Simulation summary

With GGA-PBE, we obtain for Mg3Ag4Sn5 (P-43m, cubic) a rigidity modulus of 19 GPa and a tensile modulus of 51 GPa.
With r2SCAN with independent particles and HSE06's gap, at long wavelengths, we obtain for lithium tungsten oxide (Fd-3m, cubic) (gap: HSE06, wavelength: 589, thickness: 500) a zero-frequency IPA refractive index n(0) of 1.92 and a long-wavelength birefringence in the independent-particle approximation of 0.000. Experimentally, Li2WO4 (R-3) has a refractive index of 1.658 (powder, at 589 nm, in the basal plane, grain immersion).
With r2SCAN+U, we obtain for Ag2NiF8 (P-1, triclinic) an average volume per atom of 13.4 Å3/atom.
Calculations on NaCr2F6 (C2/c) with r²SCAN yield a max. atomic moment of 3.09 μ_B, a μ_0M_s of 0.76 T and an energy gain of the FM state over the most stable alternative spin configuration of 2.7 meV per magnetic atom.
Calculations on U3Ni6Si2 (Im-3m) with r²SCAN (remark: the magnetic order is undecided) yield a max. atomic moment of 1.71 μ_B, a μ_0M_s of 0.00 T, an absolute value of the spin polarization at EF of 0.0 % and an energy gain of the FM state over the most stable alternative spin configuration of -26 meV per magnetic atom.
With r²SCAN, we obtain for NiAs-type MgS (P63/mmc) a calculated smallest direct gap of 1.63 eV.
Calculations on LaVO2N (P212121, orthorhombic) with GGA-PBEsol yield an E_f of -2.50 eV/atom.
With DD-r2SCANH with spin-orbit coupling, we obtain for NaPb2IO6 (Fm-3m, cubic) a lowest direct band-to-band transition energy minus band gap in DD-r2SCANH of 0.00 eV.
Calculations on Ti2IrAu (Fm-3m, cubic) with r²SCAN yield a calculated energy gap of 0.00 eV.
With r²SCAN, we obtain for CdP8Te (P2, monoclinic) a calculated density of 3.28 g/cm^3, a formation energy with respect to competing phases of 22 meV per atom and an atomization energy per atom of 3.13 eV/atom.
Calculations on cobalt(IV) oxide (Pnma, orthorhombic) with HSE yield a HSE06 band gap of 1.46 eV.
With HSEsol, we obtain for LaAcCu2Te4 (C2/m, monoclinic) a calculated smallest direct gap of 0.95 eV, a calculated density of 6.88 g/cm^3 and a formation energy with respect to competing phases of 90 meV per atom.
Calculations on (H3O)Cs3(SO4)2·H2O (P1, triclinic) with r²SCAN yield a calculated density of 3.25 g/cm^3, a formation energy with respect to competing phases of 11 meV per atom and an atomization energy per atom of 4.01 eV/atom.
Calculations on Rb3HgF5 (P4/mmm, tetragonal) with HSE yield a calculated smallest direct gap of 4.96 eV.
With r²SCAN, we obtain for MnFeSb (F-43m, cubic) a calculated density of 7.11 g/cm^3, an atomization energy per atom of 3.47 eV/atom and a N(EF) of 0.421 per eV per atom.
Calculations on Lu2CuSe3Cl (R3m) with r2SCAN+rVV10 yield a calculated density of 6.82 g/cm^3 and an atomization energy per atom of 4.95 eV/atom.
Calculations on IrBS3 (R-3, rhombohedral) with r²SCAN yield an E_f of -0.45 eV/atom.
With r²SCAN, we obtain for KFeCoAs2 (I-4m2, tetragonal) an average volume per atom of 20.8 Å3/atom.
With r²SCAN, we obtain for BaSc2O4 (Cmcm, orthorhombic) a magnetization M of 0.00 μ_B/atom.
With r²SCAN, we obtain for NaLiMoO4 (Imma) an average volume per atom of 12.1 Å3/atom.
With r²SCAN, we obtain for bismuth oxide fluoride (Pnma, orthorhombic) a calculated density of 9.27 g/cm^3, a formation energy with respect to competing phases of 15 meV per atom and an atomization energy per atom of 3.93 eV/atom. Measurements on BiOF (zavaritskite, P4/nmm) find a density of 9 g/cm³ (synthetic).
With r²SCAN, we obtain for NaReF6 (Fm-3m, cubic) a calculated energy gap of 0.43 eV.
Calculations on La2IrSi3 (P6/mmm, hexagonal) with r²SCAN yield a magnetization M of 0.00 μ_B/atom.
With HSE, we obtain for P2NH3S2 (P1) a calculated smallest direct gap of 3.56 eV.
Calculations on YbMgSi (Pnma, orthorhombic) with GGA-PBE yield a magnetization M of 0.00 μ_B/atom.
With GGA-PBE, we obtain for DyMg8 (I4/mmm, tetragonal) an E_f of -0.03 eV/atom.
Calculations on tribasic copper chloride (P21/m, monoclinic) with r2SCAN+rVV10 yield a max. atomic moment of 0.69 μ_B, a μ_0M_s of 0.00 T and an energy gain of the FM state over the most stable alternative spin configuration of -8 meV per magnetic atom.
Calculations on CdPd2Te3 (P-3m1, trigonal) with r2SCAN+rVV10 yield a calculated density of 8.10 g/cm^3, a formation energy with respect to competing phases of 46 meV per atom, an atomization energy per atom of 3.33 eV/atom and a N(EF) of 0.17 per eV per atom.
With r²SCAN, we obtain for calcium ferrite-type strontium scandate a calculated energy gap of 4.01 eV.
With r²SCAN, we obtain for Fe2Mo3N6 (P-31m, trigonal) an E_f of -0.33 eV/atom.
With HSE, we obtain for Ag2Se (P42/m) a calculated energy gap of 1.51 eV. In experiments on Ag2Se (orthorhombic, P212121), the band gap is 0.15 eV.
With r²SCAN, we obtain for Fe5O6F2 (Imm2, orthorhombic) a calculated energy gap of 0.15 eV.